Computed values

At the r2SCAN+rVV10 level, TlSbTe2 [R-3m] shows a calculated least direct gap of 0.20 eV and a calculated band gap with spin-orbit coupling of 0.07 eV. At the DFT-r2SCAN level, tetragonal Cu2MgO4 [I41/a, #88] shows a calculated least direct gap of 1.01 eV. At the DFT-r2SCAN level, triclinic SrRuF6 [P-1, #2] shows a calculated least direct gap of 0.74 eV. According to r2SCAN+U, LiMnO2 [Pmmn] has a calculated least direct gap of 1.96 eV. According to r2SCAN+rVV10, orthorhombic Ag3(PF6)F2 [C222, #21] has a calculated least direct gap of 1.80 eV. According to DFT-r2SCAN, Cs2NaAl3F12 [R-3m] has a calculated least direct gap of 8.18 eV. At the r2SCAN+U level, Ag3NiF7 [C2/m] shows a calculated least direct gap of 0.13 eV. According to DFT-r2SCAN, tetragonal AgBiOTe [P4/nmm, #129] has a calculated least direct gap of 0.68 eV and a calculated band gap with spin-orbit coupling of 0.14 eV. According to r2SCAN+U, cubic Cs2TlFeF6 [Fm-3m, #225] has a calculated least direct gap of 2.99 eV and a calculated band gap with spin-orbit coupling of 2.96 eV. At the DFT-r2SCAN level, YScTeO6 [P-31c] shows a calculated least direct gap of 4.15 eV and a calculated band gap with spin-orbit coupling of 4.15 eV. According to r2SCAN+U, monoclinic NaV(SO4)2 [C2/m, #12] has a calculated least direct gap of 1.58 eV. At the DFT-r2SCAN level, ThNCl [P4/nmm] shows a calculated least direct gap of 3.17 eV and a calculated band gap with spin-orbit coupling of 2.82 eV. In experiments on it, the band gap is 3.79 eV (UV-vis diffuse reflectance). According to DFT-r2SCAN, Sr2Hf3O8 [C2/m] has a calculated least direct gap of 5.07 eV and a calculated band gap with spin-orbit coupling of 4.85 eV. According to r2SCAN+rVV10, rhombohedral Ca3Bi2Te6 [R-3m, #166] has a calculated least direct gap of 1.15 eV and a calculated band gap with spin-orbit coupling of 0.15 eV. According to DFT-r2SCAN, tetragonal Ba2HoCu3O6 [P4/mmm, #123] (remark: 4f levels left out) has a calculated least direct gap of 0.63 eV. According to DFT-r2SCAN, alpha-copper pyroarsenate has a calculated least direct gap of 1.41 eV. According to r2SCAN+rVV10, orthorhombic Ca2MgSbAs [Cmc21, #36] has a calculated least direct gap of 1.51 eV and a calculated band gap with spin-orbit coupling of 1.25 eV. According to DFT-r2SCAN, CsCuO2 [Cmcm] has a calculated least direct gap of 1.64 eV. At the DFT-r2SCAN level, RbLiS [P4/nmm] shows a calculated least direct gap of 3.49 eV. According to r2SCAN+rVV10, Ba2Ca2P2Se [I4/mmm] has a calculated least direct gap of 0.83 eV. At the DFT-r2SCAN level, monoclinic La3ONSe2 [C2/m, #12] shows a calculated least direct gap of 2.26 eV. According to r2SCAN+rVV10, orthorhombic (H3O)CdCl3 [Pnma, #62] has a calculated least direct gap of 4.24 eV. According to DFT-r2SCAN, hexagonal RbSnIO6 [P6322, #182] has a calculated least direct gap of 3.23 eV and a calculated band gap with spin-orbit coupling of 3.07 eV. At the r2SCAN+rVV10 level, tetragonal ordered FeSe0.5S0.5 [P4mm, #99] shows a calculated least direct gap of 0.69 eV.